{"compound": "theta-Al2O3", "space_group": "C2/m", "system": "(100) surface, 22.9 Å film", "method": "HSE06@PBE", "theoretical band gap [eV]": 6.2, "measured": "bulk Al2O3 (θ, C2/m): band gap = 7.4 eV"}
{"compound": "MoW3S8", "space_group": "Imm2", "system": "neutral W vacancy (site 2 of 2), 24-atom cell, from the pure elements", "method": "vdW-DF-cx", "remark": "doubtful: it includes the strain energy of another functional's geometry", "energy of formation [eV]": 6.0}
{"compound": "HfSeTe", "system": "nanosheet", "method": "HSE06", "remark": "doubtful", "electron affinity χ [eV]": 4.7}
{"compound": "rock-salt NaBr", "space_group": "Fm-3m", "system": "(110) surface, 8.4 Å film", "method": "HSE06@PBE", "electron affinity χ [eV]": 2.1, "measured": "NaBr (Fm-3m): electron affinity = 0.4 eV (experimental parameter quoted from the review by Poole et al.)"}
{"compound": "β-trisilicon tetranitride (0001)", "space_group": "P6_3/m", "system": "d_slab = 7.3 Å", "method": "SevenNet-0 (machine-learned potential)", "surface energy σ [J/m²]": 2.7, "measured": "Si3N4 (phase not stated): mean surface energy = 1.8 J/m² (clean powder surface)"}
{"compound": "InN (indium mononitride)", "system": "thin film exposing the (11-20) face, around 7 angstroms thick, outermost indium swapped out for aluminum", "method": "PBE", "electron affinity χ [eV]": 4.4}
{"compound": "Sb2Te3 (diantimony tritelluride)", "system": "Si_Sb in a sheet, 25% Si doping", "method": "PBE", "remark": "doubtful", "WF [eV]": 4.8}
{"compound": "MoRu (11-20)", "space_group": "P-6m2", "system": "d_slab = 6.9 Å", "method": "PBE", "near-Fermi-level density of states (DOS, window half-width ≈ 0.2 eV) [states/eV per atom]": 1.261}